{"formula": "ZnGa2SnN4", "sg": "I-42m", "xc": "PBEsol", "remark": "without LO-TO splitting", "highest phonon wavenumber at q = 0 (without LO–TO splitting) [cm^-1]": 653}
{"formula": "zinc-blende CdSe", "sg": "F-43m", "case": "-3% uniaxial strain along [110]", "xc": "HSE06", "remark": "without LO-TO splitting", "highest phonon wavenumber at q = 0 (without LO–TO splitting) [cm^-1]": 168, "experiment": "unstrained CdSe (zincblende, F-43m): zone-centre TO phonon = 169 cm⁻¹ (300 K)"}
{"formula": "Sn2PtS5Se", "sg": "P3m1", "xc": "rVV10", "remark": "without LO-TO splitting", "highest phonon wavenumber at q = 0 (without LO–TO splitting) [cm^-1]": 326}
{"formula": "SrIrFeB₂", "sg": "#119", "xc": "PBEsol", "remark": "without LO-TO splitting", "highest phonon wavenumber at q = 0 (without LO–TO splitting) [cm^-1]": 701}
{"formula": "SnGe", "sg": "P-6m2", "xc": "GFN1-xTB (tight binding)", "remark": "without LO-TO splitting", "highest phonon wavenumber at q = 0 (without LO–TO splitting) [cm^-1]": 265}
{"formula": "smithsonite (ZnCO₃)", "case": "at 6 GPa", "xc": "PBEsol", "remark": "without LO-TO splitting", "highest phonon wavenumber at q = 0 (without LO–TO splitting) [cm^-1]": 1429, "experiment": "ZnCO3 (R-3c) at ambient pressure: highest zone-centre phonon = 1408 cm⁻¹ (powder, Raman)"}
{"formula": "Hf₄RuCo", "sg": "#97", "xc": "r2SCAN", "remark": "without LO-TO splitting", "highest phonon wavenumber at q = 0 (without LO–TO splitting) [cm^-1]": 250}
{"formula": "CdSnBr₆", "sg": "#148", "xc": "BEEF-vdW", "remark": "without LO-TO splitting", "highest phonon wavenumber at q = 0 (without LO–TO splitting) [cm^-1]": 172}
{"formula": "L12 MnPt₃", "sg": "#221", "xc": "r2SCAN", "remark": "without LO-TO splitting", "highest phonon wavenumber at q = 0 (without LO–TO splitting) [cm^-1]": 208}
{"formula": "Mg₃Y₂Sc", "sg": "#123", "xc": "r2SCAN", "remark": "without LO-TO splitting", "highest phonon wavenumber at q = 0 (without LO–TO splitting) [cm^-1]": 247}
{"formula": "Y₂Pt₃PdGa₂", "sg": "#156", "xc": "PBEsol", "remark": "without LO-TO splitting", "highest phonon wavenumber at q = 0 (without LO–TO splitting) [cm^-1]": 197}
{"formula": "α-GeS", "case": "[010], [100] shear strain component = +4.5%", "xc": "BEEF-vdW", "remark": "without LO-TO splitting", "highest phonon wavenumber at q = 0 (without LO–TO splitting) [cm^-1]": 326}
{"formula": "Be2Zn2SeTe3", "sg": "Cm", "xc": "PBEsol", "remark": "without LO-TO splitting", "highest phonon wavenumber at q = 0 (without LO–TO splitting) [cm^-1]": 499}
{"formula": "MoAl₃", "sg": "#194", "xc": "PET-OMat-S (machine-learned potential)", "remark": "without LO-TO splitting", "highest phonon wavenumber at q = 0 (without LO–TO splitting) [cm^-1]": 362}
{"formula": "ZrSeTe", "sg": "#216", "xc": "PET-OMAD-S (machine-learned potential)", "remark": "without LO-TO splitting", "highest phonon wavenumber at q = 0 (without LO–TO splitting) [cm^-1]": 230}
{"formula": "MgTi2O4", "sg": "Fd-3m", "case": "-1% uniaxial strain along [001]", "xc": "PBEsol", "remark": "without LO-TO splitting", "highest phonon wavenumber at q = 0 (without LO–TO splitting) [cm^-1]": 647}
{"formula": "Ti₂Pd₃", "sg": "#12", "xc": "r2SCAN", "remark": "without LO-TO splitting", "highest phonon wavenumber at q = 0 (without LO–TO splitting) [cm^-1]": 263}
{"formula": "RbNbO₃", "sg": "#160", "case": "constrained to the KNbO₃ lattice", "xc": "PBEsol", "remark": "without LO-TO splitting", "highest phonon wavenumber at q = 0 (without LO–TO splitting) [cm^-1]": 553}
{"formula": "vacancy-ordered double perovskite Rb2PdBr6", "sg": "Fm-3m", "xc": "PBEsol", "remark": "without LO-TO splitting", "highest phonon wavenumber at q = 0 (without LO–TO splitting) [cm^-1]": 260}
{"formula": "BaAuSn", "sg": "#194", "case": "+0.75% equibiaxial strain in (11-20)", "xc": "PET-MAD-S 1.6 (machine-learned potential)", "remark": "without LO-TO splitting", "highest phonon wavenumber at q = 0 (without LO–TO splitting) [cm^-1]": 142}
{"formula": "GaAl2As3", "sg": "C2221", "xc": "PBEsol", "remark": "without LO-TO splitting", "highest phonon wavenumber at q = 0 (without LO–TO splitting) [cm^-1]": 377}
{"formula": "Ba₂CrSbO₆", "sg": "#12", "case": "constrained to the Sr₂CrSbO₆ lattice", "xc": "r2SCAN", "remark": "without LO-TO splitting", "highest phonon wavenumber at q = 0 (without LO–TO splitting) [cm^-1]": 827}
{"formula": "CrAu₈", "sg": "#139", "xc": "MACE-MPA-0 (machine-learned potential)", "remark": "without LO-TO splitting", "highest phonon wavenumber at q = 0 (without LO–TO splitting) [cm^-1]": 163}
{"formula": "Ba₂IrO₄", "sg": "#139", "case": "-0.5% equibiaxial strain in (110)", "xc": "r2SCAN", "remark": "without LO-TO splitting", "highest phonon wavenumber at q = 0 (without LO–TO splitting) [cm^-1]": 556}
{"formula": "Hf₂V₃Pt", "sg": "#166", "case": "uniaxially strained by +1.5% along [0001]", "xc": "r2SCAN", "remark": "without LO-TO splitting", "highest phonon wavenumber at q = 0 (without LO–TO splitting) [cm^-1]": 321}
{"formula": "Na2LaBiTeS3", "sg": "Pm", "case": "-0.5% uniaxial strain along [001]", "xc": "PBEsol", "remark": "without LO-TO splitting", "highest phonon wavenumber at q = 0 (without LO–TO splitting) [cm^-1]": 245}
{"formula": "BaSrCaFeO₅", "sg": "#44", "case": "at 4 GPa", "xc": "PBEsol", "remark": "without LO-TO splitting", "highest phonon wavenumber at q = 0 (without LO–TO splitting) [cm^-1]": 600}
{"formula": "CuGeP₂", "sg": "#122", "xc": "HSE12", "remark": "without LO-TO splitting", "highest phonon wavenumber at q = 0 (without LO–TO splitting) [cm^-1]": 376}
{"formula": "Ba₂NF", "sg": "#166", "xc": "r2SCAN+D4", "remark": "without LO-TO splitting", "highest phonon wavenumber at q = 0 (without LO–TO splitting) [cm^-1]": 393}
{"formula": "SrCdSi", "sg": "#194", "xc": "r2SCAN", "remark": "without LO-TO splitting", "highest phonon wavenumber at q = 0 (without LO–TO splitting) [cm^-1]": 275}
{"formula": "Sr₂CuZn", "sg": "#160", "case": "uniaxially strained by +3.6% along [11-20]", "xc": "PET-MAD-S 1.6 (machine-learned potential)", "remark": "without LO-TO splitting", "highest phonon wavenumber at q = 0 (without LO–TO splitting) [cm^-1]": 167}
{"formula": "ordered Mg₀.₆Hg₀.₄Te", "sg": "#160", "case": "at 1 GPa", "xc": "PBEsol", "remark": "without LO-TO splitting", "highest phonon wavenumber at q = 0 (without LO–TO splitting) [cm^-1]": 275}